Simulation summary

V3W (#123) / HISS+SOC / volume 14 Å³/atom
CdIn2SiO6 (#148) / GGA-PBEsol / volume 11 Å³/atom
NaBaAgSnTe3S (#1) / GGA-PBEsol / volume 31 Å³/atom
Sr2IrRhN2 (#47) / r²SCAN / volume 19 Å³/atom
MgHg2Be2ZnS6 (#8) / r²SCAN / volume 20 Å³/atom
ordered In0.25Al0.75N (#38), ε_[100] = -0.8%, uniaxial / r²SCAN / volume 12 Å³/atom
MnP-type PdSi, (001)-plane biaxial strain: -3% / PET-OMAD-S (machine-learned potential) / volume 14 Å³/atom; vs experiment: unstrained PdSi (Pnma): volume 14.65 Å³/atom (diffraction)
Zn5S2Se2Te (#160) / HSE12+SOC / volume 23 Å³/atom
ZrRuIrAl (#216) / HSE06 / volume 15 Å³/atom
Hf4ON (#65) / SevenNet-0 (machine-learned potential) / volume 16 Å³/atom
CsRb2KH4 (#123), (001)-plane biaxial strain: -4.5% / revTPSS / volume 26 Å³/atom
GePb2Si2C4Sn (P1), +1% uniaxial strain along [001] / OFR2 / volume 16 Å³/atom
Pd6CuAu2Zn3 (Cmmm), at 5 GPa / vdW-DF2 / volume 16 Å³/atom
CaLa2Zn (#123) / GGA-PBEsol / volume 31 Å³/atom
Pb2SnSSe2 (#164) / r2SCAN+rVV10 / volume 27 Å³/atom
InGaAl2Sb4 (I-4) / r²SCAN / volume 31 Å³/atom
Ga5AlN4As2 (#156) / BEEF-vdW / volume 15 Å³/atom
ordered AlP0.75As0.25 (#166) / HSE06 / volume 16 Å³/atom
LaAuAl (#44) / PET-OMat-S (machine-learned potential) / volume 24 Å³/atom
Cu3Au-type TaIr3, P = 2 GPa / rMS-RPBEl / volume 15 Å³/atom; vs experiment: TaIr3 (Pm-3m) at ambient pressure: volume 14.67 Å³/atom (diffraction)
inverse spinel Mg2SnO4 (#74) / r²SCAN / volume 12 Å³/atom
CsBrF2 (#166), (0001)-plane biaxial strain: -0.75% / MS0 / volume 24 Å³/atom
HgAg2I4 (#121) / r²SCAN / volume 38 Å³/atom; vs experiment: HgAg2I4 (I-4): volume 36.01 Å³/atom (diffraction)
Sn3Si7 (R3m) / HSE06 / volume 24 Å³/atom
YAu2In2 (I4/mmm) / PET-OMat-S (machine-learned potential) / volume 23 Å³/atom
GaBP2 (#160) / PET-MAD-S 1.6+D3(BJ) (machine-learned potential) / volume 16 Å³/atom
In3BN3P (#156) / PBEsol+D3 / volume 15 Å³/atom
InGa7Se6S2 (P3m1), at 1 GPa / rVV10 / volume 25 Å³/atom
LiNbO3-type ZnGeO3 (#161), ε_[11-20] = +2%, uniaxial / LDA / volume 9 Å³/atom
1T-VSe2 / rVV10 / volume 21 Å³/atom
MgTaPt2 (#123) / MS-PBEl / volume 16 Å³/atom
epsilon1-Cu3Ge (#59), ε_[001] = -1.5%, uniaxial / vdW-DF3-opt1 / volume 12 Å³/atom